DFT results

- MnP-type platinum monogermanide: DFT-r2SCAN computed band gap 0.0 eV; vs observed: band gap 0 eV (a metal, no gap)
- Cu3BaS3 (Pnma, No. 62): r2SCAN+rVV10 volume 20 Å³ per atom
- FeCuPb2Ba2O6 (Pnc2, No. 30): r2SCAN+U ρ_calc 7.39 g/cm3, energy relative to the most stable decomposition products 8 meV per atom
- CoFe5 (100) (Cmmm, No. 65): DFT-r2SCAN specific surface energy 2.6 J/m²
- MnZnCdTe3 (Imm2, No. 44): DFT-r2SCAN highest magnetic moment on any atom 4.35 μB, μ_0M_s 0.00 T, energy of the lowest non-ferromagnetic order relative to the ferromagnetic state -57 meV per magnetic atom
- Ba2O5S (C2/m, No. 12): DFT-r2SCAN computed band gap 4.0 eV
- VHfO4 (010) (C2/m, No. 12): DFT-r2SCAN specific surface energy 1.0 J/m²
- Sc4H7 (P-43m): the RPA on a reaction (on r2SCAN's orbitals, with some energies from r2SCAN) (remark: from its rivals) RPA mean reaction energy for full H2 release 2.05 eV per molecule
- MnCuAl2 (I4/mmm), (100) surface: DFT-r2SCAN work function 4.6 eV
- Cs2P3 (Fmmm, No. 69): diffusion Monte Carlo on cohesion (with LDA's fixed nodes, against r2SCAN) cohesive energy correction ΔE_coh from diffusion quantum Monte Carlo -0.03 eV atom⁻¹
- Sn2K2Se5 (C2/c, No. 15): r2SCAN+rVV10 ρ_calc 4.42 g/cm3, energy relative to the most stable decomposition products -7 meV per atom, atomisation energy per atom 3.34 eV atom⁻¹
- VSc3O6 (R-3, No. 148): DFT-HSE06 computed band gap 2.9 eV
- beta-nickel(II) sulfide: DFT-r2SCAN magnetization M 0.0 μB/atom
- Pr2SrSi2S8 (Cc, No. 9): a fit to the RPA's screening (on r2SCAN's bands) screening wavenumber 1.25 Å⁻¹
- ZnCa2Ge3 (P63/mmc, No. 194): DFT-r2SCAN volume 22 Å³ per atom
- CuNa4O3 (Cc, No. 9): r2SCAN+U+rVV10 (remark: the magnetic order is undecided) magnetization M 0.1 μB/atom
- PdTi2C (P63/mmc, No. 194): DFT-r2SCAN shear modulus G 62 GPa, Young's modulus 167 GPa
- monoclinic BaBiO3 (C2/m): DFT-r2SCAN magnetization M 0.0 μB/atom
- potassium chromium disulfide (R-3m, No. 166), double counting: following, kelvin: 600: r2SCAN+DMFT at 600 K, paramagnetic DMFT spectral gap in the paramagnetic state 1.9 eV, maximum persistent local magnetic moment along one axis in the paramagnetic state (DMFT) 3.10 μB, largest single-axis instantaneous local moment from dynamical mean-field theory 3.29 μB
- α-manganese molybdate, double counting: following, bands: r2scan, kelvin: 600: r2SCAN+DMFT at 600 K, paramagnetic paramagnetic DFT+DMFT gap 2.48 eV, maximum persistent local magnetic moment along one axis in the paramagnetic state (DMFT) 4.80 μB, largest single-axis instantaneous local moment from dynamical mean-field theory 4.82 μB
- wolframite-type scandium tantalate: evGW0 from r2SCAN minimum vertical QP gap in eigenvalue-only self-consistent GW with fixed W (evGW0) 6.66 eV
- Nb4SrO6 (P4/mmm, No. 123): r2SCAN+DMFT at 600 K magnetic-ion contribution to the states at the poorer edge of the DMFT gap (0 if there is no gap or a wide band sets it) 0.00 %
- Pt6FeMg (P4/mmm, No. 123), u: 5.6, double counting: fixed, bands: pbesol, kelvin: 600: PBEsol+DMFT at 600 K with U = 5.6 eV and a fixed double counting, paramagnetic DMFT spectral gap in the paramagnetic state 0.0 eV, maximum persistent local magnetic moment along one axis in the paramagnetic state (DMFT) 2.90 μB, largest single-axis instantaneous local moment from dynamical mean-field theory 3.05 μB
- FeRh7 (Fm-3m): DFT-r2SCAN highest magnetic moment on any atom 3.47 μB, μ_0M_s 0.00 T, magnitude of the spin polarization at the Fermi level 0.00 %, energy of the lowest non-ferromagnetic order relative to the ferromagnetic state -81 meV per magnetic atom